## rock-salt YP (Fm-3m)
r2SCAN+rVV10 results
volume: 22.7 Å³ per atom
experimental value: volume = 22.57 Å³/atom (diffraction)

## HgBiAs (P3m1)
r2SCAN+rVV10 results
energy of formation: 0.05 eV per atom